compound	space group	functional	result	expt.
RbNaTa2O6	#25	r2SCAN meta-GGA	calculated minimum direct band gap 2.84 eV	-
AgGaSiSe4	#82	r2SCAN+rVV10	calculated minimum direct band gap 2.31 eV	-
ThNF	R-3m	HSE06 hybrid DFT	calculated minimum direct band gap 3.29 eV	band gap = 3.0 eV (approximate experimental value)
wurtzite-derived orthorhombic ZnSnN2	#33	HSE06 hybrid DFT	calculated minimum direct band gap 1.36 eV	-
Rb2PdSe2	#71	HSE06 hybrid DFT	calculated minimum direct band gap 2.45 eV	-
GaIBr4Cl4	#1	HSE06 hybrid DFT	calculated minimum direct band gap 2.96 eV	-
Rb2Ge2Si2O7	#166	HSE06 hybrid DFT	calculated minimum direct band gap 5.02 eV	-
CaPb2F6	#189	r2SCAN meta-GGA	calculated minimum direct band gap 3.53 eV	-
Ca3SbAs	R-3	HSE06 hybrid DFT	calculated minimum direct band gap 1.91 eV	-
ScSCl	#156	rev-vdW-DF2	calculated minimum direct band gap 2.91 eV	-
cubic perovskite ThTaN3	-	HSE06 hybrid DFT	calculated minimum direct band gap 0.90 eV	-
LiI·H2O	Pmma	HSE06 hybrid DFT	calculated minimum direct band gap 4.98 eV	-
LiZnPS4	#82	HSE06 hybrid DFT	calculated minimum direct band gap 3.98 eV	-
Ca(OH)Cl	#186	HSE06 hybrid DFT	calculated minimum direct band gap 6.98 eV	-
lanarkite (Pb2O(SO4))	-	HSE06 hybrid DFT	calculated minimum direct band gap 4.48 eV	-
BiNbO4	#13	HSE06 hybrid DFT	calculated minimum direct band gap 3.34 eV; density 7.70 g/cm³	BiNbO4 (phase not stated): density = 7.297 g/cm³ (from XRD lattice parameters); BiNbO4 (P-1): optical gap = 3.36 eV (at an unstated temperature, by diffuse reflectance, on a polycrystal)